Within PBE+U, monoclinic TlFe₃O₆ (thallium iron oxide) (P2/c) is found to have a magnetic moment per atom of 0.00 Bohr magnetons per atom.
Within rSCAN, trigonal CrTiNbN₃ (chromium titanium niobium nitride) (P-3m1) (under uniaxial strain of +2.4% in the [0001] direction) is found to have a magnetic moment per atom of 0.41 Bohr magnetons per atom.
Within PBE, orthorhombic Mn-Pt-Cu compound Mn₆Pt₅Cu (Pmmm) (biaxially strained by -2.4% in the (010) plane, cell otherwise fixed) is found to have a magnetic moment per atom of 2.08 Bohr magnetons per atom.
monoclinic Mn₂SeTe (P2/m) (under uniaxial strain of -1.5% in the [001] direction) was studied in HSE06, where its magnetic moment per atom equals 0.00 Bohr magnetons per atom.
L12 Ni₃Pt was studied in revPBE, where its magnetic moment per atom equals 0.64 Bohr magnetons per atom. In the lab, it shows a saturation moment per atom of 0.38 μB (Cu3Au type (L1_2), ordered, annealed, ordered; extrapolated to 0 K).
orthorhombic NaTiSSe (Pmm2) ((001) in-plane biaxial strain of +1%) was studied in r2SCAN, where its magnetic moment per atom equals 0.25 Bohr magnetons per atom.
Within r2SCAN, MoFe2Al (I4/mmm) (+2.25% biaxial strain in the (001) plane) is found to have a magnetic moment per atom of 0.00 Bohr magnetons per atom.
Within LDA, cubic Ni-Pd compound Ni₃Pd (Fm-3m) (at p = 2.5 GPa) is found to have a magnetic moment per atom of 0.44 Bohr magnetons per atom. Measurements on Ni0.75Pd0.25 (alloy, Fm-3m) at ambient pressure find a saturation moment per atom of 0.59 μB.
Within PBEsol, tetragonal Cu-Co-Ni compound Cu₄Co₃Ni (P4/mmm) is found to have a magnetic moment per atom of 0.68 Bohr magnetons per atom.
Within r2SCAN, rhombohedral Fe-Co-Ni compound Fe₂Co₂Ni (R3m) is found to have a magnetic moment per atom of 1.92 Bohr magnetons per atom.
orthorhombic Mo-Mn compound MoMn (Cmmm) (under uniaxial strain of +1% in the [100] direction) was studied in MS2, where its magnetic moment per atom equals 0.67 Bohr magnetons per atom.
cubic SrVO₃ (Pm-3m) (ferromagnetic configuration) was studied in PW91 (remark: doubtful), where its magnetic moment per atom equals 0.08 Bohr magnetons per atom.
Within PBE+U, orthorhombic Na₅MnO₄ (sodium manganese oxide) (Pmn2₁) is found to have a magnetic moment per atom of 0.40 Bohr magnetons per atom.
Within PBE, cubic perovskite TlMnF₃ (remark: not the ground state) is found to have a magnetic moment per atom of 1.00 Bohr magnetons per atom.
Within r2SCAN, monoclinic Na₈Ni₅O₁₀ (sodium nickel oxide) (Cm) is found to have a magnetic moment per atom of 0.09 Bohr magnetons per atom.
CaMnBi2 (P4/nmm) (-3% biaxial strain in the (110) plane) was studied in r2SCAN, where its magnetic moment per atom equals 0.00 Bohr magnetons per atom.
Within PBE, rhombohedral Fe₃SnGe (iron tin germanide) (R3m) ((0001) in-plane biaxial strain of -2.25%) is found to have a magnetic moment per atom of 1.16 Bohr magnetons per atom.
Within PBE, trigonal Pd-Co compound PdCo (P-3m1) ((0001) in-plane biaxial strain of -1%) (remark: not the ground state) is found to have a magnetic moment per atom of 0.00 Bohr magnetons per atom. When unstrained PdCo (alloy, Fm-3m) is measured, the saturation moment per atom is 1.165 μB (magnetic induction).
Ni4Zn (R-3m) (-2.4% uniaxial strain along [0001]) was studied in PBEsol, where its magnetic moment per atom equals 0.31 Bohr magnetons per atom.
Within r2SCAN, grattarolaite (Fe₃PO₇) ((0001) in-plane biaxial strain of -2.25%) (remark: not the ground state) is found to have a magnetic moment per atom of 1.36 Bohr magnetons per atom.
Fe2Sb (P4/nmm) (on the lattice of Fe2As) was studied in WC, where its magnetic moment per atom equals 1.04 Bohr magnetons per atom.
Within r2SCAN, trigonal Cs₂LiFeF₆ (cesium lithium iron fluoride) (P-3m1) is found to have a magnetic moment per atom of 0.50 Bohr magnetons per atom.
Within PBE+U, triclinic Ag₅CrNi₄O₁₀ (silver chromium nickel oxide) (P-1) is found to have a magnetic moment per atom of 0.45 Bohr magnetons per atom.
orthorhombic NbTi₃O₈ (niobium titanium oxide) (C222) was studied in LDA, where its magnetic moment per atom equals 0.00 Bohr magnetons per atom.
trigonal VSn₄S₉Se (P3m1) (biaxially strained by +2.4% in the (0001) plane, cell otherwise fixed) was studied in LDA, where its magnetic moment per atom equals 0.07 Bohr magnetons per atom.
Within PBEsol, fcc Co ((001) in-plane biaxial strain of -2.4%) is found to have a magnetic moment per atom of 1.59 Bohr magnetons per atom. Experiment gives unstrained Co (fcc, Fm-3m) a saturation moment per atom of 1.7 μB (approximate value).
tetragonal VF₂Cl (P4/mmm) ((110) in-plane biaxial strain of +0.5%) was studied in PBE, where its magnetic moment per atom equals 0.50 Bohr magnetons per atom.
Within HSE06, hexagonal YFeO₃ (P6₃/mmc) ((0001) in-plane biaxial strain of +4.5%) (remark: not the ground state) is found to have a magnetic moment per atom of 1.00 Bohr magnetons per atom.
cubic Pb₂TiMnO₆ (lead titanium manganese oxide) (Fm-3m) was studied in PBE (remark: not the ground state), where its magnetic moment per atom equals 0.30 Bohr magnetons per atom.
Within r2SCAN, monoclinic Sr₄V₂BiO₉ (strontium vanadium bismuth oxide) (Cm) is found to have a magnetic moment per atom of 0.16 Bohr magnetons per atom.
orthorhombic Co-Pt-Ni compound CoPt₂Ni (Cmmm) was studied in PBE (remark: not the ground state), where its magnetic moment per atom equals 0.00 Bohr magnetons per atom.
Within PBEsol, TaIrCoNi (Pmmm) is found to have a magnetic moment per atom of 0.15 Bohr magnetons per atom.